First-principles data

Formula  Space group  System  experiment  Functional  Remark  Highest zone-center phonon frequency [cm-1]
CdTl4Sb4Se  R3m  -  -  vdW-DF2  without LO-TO splitting  131
BaSb  No. 189  -  -  PBEsol  without LO-TO splitting  167
2H-MoTe2  P63/mmc  -  highest zone-centre phonon = 290 cm⁻¹ (micro-Raman)  vdW-DF-cx  without LO-TO splitting  292
NaAcSbH  No. 187  -  -  rVV10  without LO-TO splitting  810
AgF2 (argentic fluoride)  No. 14  +1% biaxial strain in the (001) plane  -  PBEsol  without LO-TO splitting  468
CsRb2YI6  No. 146  -  -  PBEsol  without LO-TO splitting  157
ordered Ta0.75Nb0.25CoGe  No. 215  +1% uniaxial strain along [110]  -  HSE06  without LO-TO splitting  323
PbCdSn2Te4  No. 10  -1.6% uniaxial strain along [001]  -  r2SCAN  without LO-TO splitting  117
Ta2Nb2Pt  No. 8  +3.6% uniaxial strain along [010], other dimensions held  -  r2SCAN  without LO-TO splitting  227
CaHOF  No. 160  +0.8% biaxial strain in the (0001) plane  -  r²SCAN+D4  without LO-TO splitting  3657
YIr4In  No. 216  -  -  PET-OMat-S (machine-learned potential)  without LO-TO splitting  232
ordered HgS0.25Se0.5Te0.25  No. 115  -  -  PBEsol  without LO-TO splitting  221
Ca2RhCuGa  No. 44  at 1.5 GPa  -  r2SCAN  without LO-TO splitting  237
Ag2Te (disilver telluride)  No. 194  -  -  PET-OMAD-S (machine-learned potential)  without LO-TO splitting  150
Heusler VRu2Si  -  at 7.5 GPa  -  LDA  not the ground state; without LO-TO splitting  326
ordered Cd0.25Mg0.75S0.75Se0.25  No. 25  -  -  r²SCAN+D3(BJ)  without LO-TO splitting  389